Calculated properties

r2SCAN+rVV10 run on GeO6W2 (P2_1/m, monoclinic) finished: cell volume per atom = 14 Å3/atom
r²SCAN run on CuF8Ni (C2, monoclinic) finished: cell volume per atom = 11 Å3/atom
r2SCAN+rVV10 run on InSbO3 (P41) finished: cell volume per atom = 15 Å3/atom
r²SCAN run on Al2IrO5 (C2/m, monoclinic) finished: cell volume per atom = 11 Å3/atom
r²SCAN run on CTi4 (Cmmm, orthorhombic) finished: cell volume per atom = 15 Å3/atom
r²SCAN run on GaLaMoO6 (Pna2_1, orthorhombic) finished: cell volume per atom = 12 Å3/atom
r²SCAN run on BeMgO2 (Pmn2_1, orthorhombic) finished: cell volume per atom = 8 Å3/atom
LDA run on CuPd2Ti (P4/mmm, tetragonal) finished: cell volume per atom = 13 Å3/atom
r²SCAN run on ScAgC (P21/m) finished: cell volume per atom = 15 Å3/atom
r2SCAN+rVV10 run on ilmenite-type CaO3Pb (R-3, rhombohedral) finished: cell volume per atom = 14 Å3/atom
r2SCAN+rVV10 run on ZnAu3GaSe4 (P1) finished: cell volume per atom = 24 Å3/atom
r²SCAN run on Co3RuRh2 (R32) finished: cell volume per atom = 13 Å3/atom
r²SCAN run on AsRuV (F-43m, cubic) finished: cell volume per atom = 16 Å3/atom
GGA-PBEsol run on Ti3MnZn2N (Fd-3m) finished: cell volume per atom = 13 Å3/atom
r²SCAN run on FeNiB (Pnma) finished: cell volume per atom = 9 Å3/atom
HSE run on GeS2 (I-4, tetragonal) finished: cell volume per atom = 52 Å3/atom [experimental value: GeS2 (I-42d): volume 22.88 Å³/atom (diffraction)]
r2SCAN+rVV10 run on Nb2Se5Zn2 (P-3m1, trigonal) finished: cell volume per atom = 20 Å3/atom
r2SCAN+U run on Fe3KO5 (R3, rhombohedral) finished: cell volume per atom = 16 Å3/atom
r²SCAN run on SrCuSb2O5 (P4/mbm) finished: cell volume per atom = 13 Å3/atom
r²SCAN run on Co9MnSi2Tm5Zr (P3m1, trigonal) finished: cell volume per atom = 15 Å3/atom
HSE run on AlLiMo4O8 (F-43m, cubic) finished: cell volume per atom = 10 Å3/atom
r²SCAN run on GeNi6Ti (P4/mmm, tetragonal) finished: cell volume per atom = 11 Å3/atom
r2SCAN+rVV10 run on Al2MoTe4 (P422, tetragonal) finished: cell volume per atom = 30 Å3/atom
r2SCAN+rVV10 run on HoMgPS (P3m1, trigonal), NSP calculation finished: cell volume per atom = 23 Å3/atom